Computed values

rhombohedral NiAl5 (R-3c, No. 167) by MACE-MPA-0 (machine-learned potential) -> Hill shear modulus 20.42 GPa, aggregate Young's modulus Y (VRH) 57.21 GPa, elastic tensor component C11 135.7 GPa, elastic tensor component C12 83.73 GPa, elastic tensor component C13 80.67 GPa, elastic tensor component C33 110.6 GPa
wurtzite ZnS (P63mc) by PET-MAD-S 1.6 (machine-learned potential) -> Hill shear modulus 33.11 GPa, aggregate Young's modulus Y (VRH) 86.66 GPa, elastic tensor component C11 122.1 GPa, elastic tensor component C12 56.36 GPa, elastic tensor component C13 45.05 GPa, elastic tensor component C33 142.5 GPa; vs measured: shear modulus 33.3 GPa (single crystal), Young's modulus 87.3 GPa (single crystal), C11 122 GPa (single crystal, ultrasonic), C12 66.3 GPa, C13 50.9 GPa, C33 140.8 GPa
cubic TiCrC2 (Fd-3m, No. 227) by SevenNet-0 (machine-learned potential) -> Hill shear modulus 105.5 GPa, aggregate Young's modulus Y (VRH) 280.1 GPa, frequency of the highest optical mode at Γ in the computed cell 762.7 cm⁻¹, energy relative to the R-3m ordering 5.168 meV atom⁻¹, ν_VRH 0.327, polycrystalline P-wave velocity 8.581 km/s
ilmenite-type MgGeO3 (R-3) by PBE -> Hill shear modulus 92.21 GPa, aggregate Young's modulus Y (VRH) 232.9 GPa, elastic tensor component C11 333.9 GPa, elastic tensor component C12 127.5 GPa, elastic tensor component C13 73.12 GPa
rhombohedral InGaS3 (R-3, No. 148) by MACE-MPA-0 (machine-learned potential) -> Hill shear modulus 21.44 GPa, aggregate Young's modulus Y (VRH) 59.00 GPa, elastic tensor component C11 120.6 GPa, elastic tensor component C12 76.29 GPa, elastic tensor component C13 48.84 GPa, elastic tensor component C33 124.8 GPa
cubic lead metastannate (Pm-3m, No. 221), at the lattice parameters of PbTiO3 by PET-OMat-S (machine-learned potential) -> Hill shear modulus 108.3 GPa, aggregate Young's modulus Y (VRH) 283.1 GPa, elastic tensor component C11 430.2 GPa, elastic tensor component C12 151.6 GPa, elastic tensor component C44 91.48 GPa
rhombohedral PbLaFe2O6 (R32, No. 155) by PET-OMat-S (machine-learned potential) -> Hill shear modulus 63.71 GPa, aggregate Young's modulus Y (VRH) 165.4 GPa, elastic tensor component C11 244.4 GPa, elastic tensor component C12 118.1 GPa, elastic tensor component C13 75.64 GPa, elastic tensor component C33 213.8 GPa
cubic Ti4C3N (Pm-3m, No. 221) by MACE-MPA-0 (machine-learned potential) -> Hill shear modulus 209.8 GPa, aggregate Young's modulus Y (VRH) 506.9 GPa, elastic tensor component C11 610.6 GPa, elastic tensor component C12 128.7 GPa, elastic tensor component C44 191.3 GPa
cubic ScAl2 (Fd-3m, No. 227), at the lattice parameters of ErAl2 by PBEsol -> Hill shear modulus 52.38 GPa, aggregate Young's modulus Y (VRH) 121.3 GPa, elastic tensor component C11 137.8 GPa, elastic tensor component C12 19.91 GPa, elastic tensor component C44 48.40 GPa, ν_VRH 0.158
monoclinic FeCo2PtB4 (Pm, No. 6) by PET-OMat-S (machine-learned potential) -> Hill shear modulus 108.0 GPa, aggregate Young's modulus Y (VRH) 287.5 GPa
ZrMo2IrSi4 (Pm) by PET-OMat-S (machine-learned potential) -> Hill shear modulus 72.92 GPa, aggregate Young's modulus Y (VRH) 193.2 GPa, ν_VRH 0.325, polycrystalline P-wave velocity 5.876 km/s, polycrystalline transverse sound velocity 2.994 km/s, θD from the mean sound velocity 405.0 K
LaYTa2O8 (C2) by SevenNet-0 (machine-learned potential) -> Hill shear modulus 55.65 GPa, aggregate Young's modulus Y (VRH) 146.5 GPa
TiSiO4 (F-43m), on the lattice of GeSiO4 by AM05 -> Hill shear modulus 17.66 GPa, aggregate Young's modulus Y (VRH) 50.94 GPa, elastic tensor component C11 161.8 GPa, elastic tensor component C12 140.8 GPa, elastic tensor component C44 25.07 GPa
monoclinic silicon (C2/m, No. 12) by PBE -> Hill shear modulus 53.66 GPa, aggregate Young's modulus Y (VRH) 131.8 GPa, ν_VRH 0.228, empirically predicted hardness HV 8.103 GPa, polycrystalline P-wave velocity 8.343 km/s; vs measured: Si (Fd-3m): shear modulus 66.2 GPa, Young's modulus 163 GPa, Poisson's ratio 0.28 (298 K), Vickers hardness 11.7 GPa (175 g load), longitudinal speed of sound 9 km/s (293 K)
monoclinic Mg2CdZnO4 (Pm, No. 6) by r2SCAN -> Hill shear modulus 37.73 GPa, aggregate Young's modulus Y (VRH) 102.7 GPa, ν_VRH 0.361, polycrystalline P-wave velocity 6.083 km/s, polycrystalline transverse sound velocity 2.835 km/s
LuTaO4 (I-4m2) by MACE-MPA-0+D3(BJ) (machine-learned potential) -> Hill shear modulus 49.32 GPa, aggregate Young's modulus Y (VRH) 135.2 GPa, elastic tensor component C11 344.3 GPa, elastic tensor component C12 97.07 GPa, elastic tensor component C13 128.7 GPa, elastic tensor component C33 208.9 GPa
Sn2GeSi5 (P3m1) by SevenNet-l3i5 (machine-learned potential) -> Hill shear modulus 29.65 GPa, aggregate Young's modulus Y (VRH) 76.00 GPa, elastic tensor component C11 99.03 GPa, elastic tensor component C12 39.80 GPa, elastic tensor component C13 33.20 GPa, elastic tensor component C33 112.2 GPa
CoPtNi6Si4 (Pm) by MACE-MPA-0 (machine-learned potential) -> Hill shear modulus 62.96 GPa, aggregate Young's modulus Y (VRH) 169.7 GPa
orthorhombic Zr2VPd3Si3 (Amm2, No. 38) by PET-OMat-S (machine-learned potential) -> Hill shear modulus 70.04 GPa, aggregate Young's modulus Y (VRH) 183.1 GPa
monoclinic In4AlPAs4 (Cm, No. 8) by PET-OMAD-S (machine-learned potential) -> Hill shear modulus 27.00 GPa, aggregate Young's modulus Y (VRH) 70.15 GPa, ν_VRH 0.299, empirically predicted hardness HV 4.078 GPa, polycrystalline P-wave velocity 4.284 km/s, polycrystalline transverse sound velocity 2.294 km/s
β-InSe (P63/mmc) by LDA -> Hill shear modulus 14.58 GPa, aggregate Young's modulus Y (VRH) 37.45 GPa, elastic tensor component C11 70.80 GPa, elastic tensor component C12 23.65 GPa, elastic tensor component C13 13.10 GPa
B2 TiCo by MACE-MPA-0 (machine-learned potential) -> Hill shear modulus 41.60 GPa, aggregate Young's modulus Y (VRH) 115.0 GPa, elastic tensor component C11 199.3 GPa, elastic tensor component C12 144.3 GPa, elastic tensor component C44 54.88 GPa; vs measured: shear modulus 54 GPa, Young's modulus 143 GPa, C11 203 GPa (rectangular parallelepiped resonance), C12 129 GPa (rectangular parallelepiped resonance), C44 68 GPa (rectangular parallelepiped resonance)
orthorhombic barium titanium selenide (Amm2, No. 38) by SevenNet-l3i5 (machine-learned potential) -> Hill shear modulus 14.71 GPa, aggregate Young's modulus Y (VRH) 40.25 GPa
orthorhombic Zr2CO (Imma, No. 74) by SevenNet-0 (machine-learned potential) -> Hill shear modulus 84.80 GPa, aggregate Young's modulus Y (VRH) 225.5 GPa, frequency of the highest optical mode at Γ in the computed cell 550.0 cm⁻¹, energy relative to the R-3m ordering 53.28 meV atom⁻¹
tetragonal MgAg2SiS4 (I-4, No. 82) by SevenNet-0 (machine-learned potential) -> Hill shear modulus 13.60 GPa, aggregate Young's modulus Y (VRH) 37.47 GPa, elastic tensor component C11 67.26 GPa, elastic tensor component C12 46.34 GPa, elastic tensor component C13 44.45 GPa, elastic tensor component C33 58.41 GPa
cubic perovskite cesium copper trichloride by PET-OMat-S (machine-learned potential) -> Hill shear modulus 18.39 GPa, aggregate Young's modulus Y (VRH) 47.20 GPa, elastic tensor component C11 54.01 GPa, elastic tensor component C12 27.37 GPa, elastic tensor component C44 22.83 GPa, ν_VRH 0.283
CoRuNi2Ge4 (Pm) by MACE-MPA-0 (machine-learned potential) -> Hill shear modulus 58.99 GPa, aggregate Young's modulus Y (VRH) 154.8 GPa, ν_VRH 0.312, polycrystalline P-wave velocity 5.069 km/s, polycrystalline transverse sound velocity 2.651 km/s, θD from the mean sound velocity 366.0 K
wurtzite SiGe (P63mc, No. 186) by Tersoff (force field) -> Hill shear modulus 56.95 GPa, aggregate Young's modulus Y (VRH) 140.1 GPa, elastic tensor component C11 166.6 GPa, elastic tensor component C12 52.45 GPa, elastic tensor component C13 39.88 GPa, elastic tensor component C33 179.2 GPa
CdMg3O4 (Pm) by CHGNet 0.3.0 (machine-learned potential) -> Hill shear modulus 26.86 GPa, aggregate Young's modulus Y (VRH) 73.98 GPa, ν_VRH 0.377, polycrystalline P-wave velocity 5.948 km/s, polycrystalline transverse sound velocity 2.643 km/s, θD from the mean sound velocity 373.3 K
monoclinic Hf3ZrS6Se2 (Cm, No. 8) by MACE-MPA-0+D3(BJ) (machine-learned potential) -> Hill shear modulus 25.28 GPa, aggregate Young's modulus Y (VRH) 62.36 GPa
NiTiF6 (Fm-3m) by PET-OMat-S (machine-learned potential) -> Hill shear modulus 38.23 GPa, aggregate Young's modulus Y (VRH) 100.3 GPa, elastic tensor component C11 202.5 GPa, elastic tensor component C12 32.26 GPa, elastic tensor component C44 20.87 GPa
zinc-blende AlAs (F-43m) by r2SCAN -> Hill shear modulus 44.80 GPa, aggregate Young's modulus Y (VRH) 112.4 GPa, elastic tensor component C11 117.0 GPa, elastic tensor component C12 56.06 GPa, elastic tensor component C44 57.97 GPa; vs measured: shear modulus 44 GPa, Young's modulus 116 GPa, C11 120.5 GPa (cubic, 298 K), C12 57.5 GPa (zincblende), C44 59.5 GPa (zinc blende, 300 K)